PET-OMAD-S (machine-learned potential) predicts that HgGaSeTe [P4/mmm, #123] has a B_0 of 66 GPa.
r2SCAN+rVV10 predicts that Cd3SeTe2 [Imm2, #44] (biaxial ε_∥ = +0.75%, (010) plane) has an electron effective mass of 0.09 m0.
r2SCAN predicts that chalcopyrite MgSiP2 [I-42d] has a computed direct band gap of 1.650 eV. Experiment gives it a band gap of 2.03 eV (chalcopyrite, 298 K, pseudodirect, E perpendicular to c, photoconductivity).
PBEsol gives an ultrathin sheet of ordered HfSeTe0.25S0.75 a formation energy per atom of -1.3 eV per atom.
r2SCAN predicts that ordered W0.75Mo0.25 [R-3m, #166] has a D(E) averaged from about 0.2 eV below to about 0.2 eV above E_F of 0.436 states/eV per atom and an average band velocity magnitude at E_F of 8.258 10⁵ m/s.
GW (G₀W₀@PBEsol) gives h-BN [P63/mmc] (-1.5% biaxial strain in the (0001) plane) a computed band gap of 5.2 eV. Experiment gives unstrained BN (hexagonal, P63/mmc) a band gap of 6.4 eV (approximate).
LDA gives InBPSb [R3m, #160] a computed direct band gap of 0.506 eV.
PBEsol gives ordered Si2.5Sn0.5C2 [R3m, #160] (under an applied pressure of 15 GPa) a calculated density of 4.470 g/cm^3, an avg. NN distance r_NN of 1.834 Å, a distance from tin to the closest atom in its first coordination shell of 2.082 Å, a longest Sn–neighbour distance in the first coordination sphere of 2.082 Å and a volume change of -17.58 %.
PBEsol predicts that BaPbTi2O6 [Amm2, #38] (biaxial ε_∥ = -1.5%, (001) plane) has a longest Ti–neighbour distance in the first coordination sphere of 2.151 Å and a lattice strain perpendicular to the (001) planes of 1.026 %.
PBEsol predicts that CsCl-type AgZn (+2% biaxial strain parallel to (001), zero out-of-plane strain) has a computed band gap of 0.0 eV. Measurements on unstrained AgZn (phase not stated) find a band gap of 0 eV (metallic, no gap).
PET-OMat-S (machine-learned potential) predicts that Co3In2Te2 [R-3m, #166] has a G_H of 39.81 GPa, an E_VRH of 100.6 GPa, a single-crystal elastic constant C11 of 127.9 GPa, a single-crystal elastic constant C12 of 51.79 GPa, a single-crystal elastic constant C13 of 44.56 GPa and a single-crystal elastic constant C33 of 105.7 GPa.
r2SCAN predicts that cuprostibite (dicopper antimonide) (-1% [110] uniaxial strain) has a lattice parameter a of 3.990 Å, a length of lattice vector c of 6.071 Å, a calculated density of 8.553 g/cm^3, an avg. NN distance r_NN of 2.593 Å, a distance from copper to the closest atom in its first coordination shell of 2.566 Å and a longest Cu–neighbour distance in the first coordination sphere of 2.849 Å. When unstrained Cu2Sb (C38 (Cu2Sb type), P4/nmm) is measured, a = 4.001, c = 6.104 Å. When unstrained Cu2Sb (cuprostibite, P4/nmm) is measured, the density is 8.42 g/cm³ (calculated from cell, natural mineral, X-ray).
PBEsol predicts that Ta2Nb2VC5 [Imm2, #44] (remark: doubtful: it includes the strain energy of another functional's geometry) has a formation energy per atom of -0.6 eV per atom.
PBE+D3(BJ) predicts that HfPtS4 [P2/m, #10] (biaxial ε_∥ = +1.5%, (100) plane) has a lattice parameter a of 5.547 Å, a unit-cell parameter b of 3.650 Å, a length of lattice vector c of 5.971 Å, a calculated density of 6.898 g/cm^3, an avg. NN distance r_NN of 2.452 Å and a distance from platinum to the closest atom in its first coordination shell of 2.427 Å.
EAM (force field) predicts that hcp palladium (biaxial ε_∥ = +1%, (10-10) plane) has a mean atomic volume of 15 Å3/atom. In experiments on unstrained Pd (Fm-3m), the volume is 14.71 Å³/atom (diffraction).
PBEsol predicts that Hf2Zr2NbN5 [I4/mmm] (at 10 GPa) has a D(E) averaged from about 0.2 eV below to about 0.2 eV above E_F of 0.294 states/eV per atom.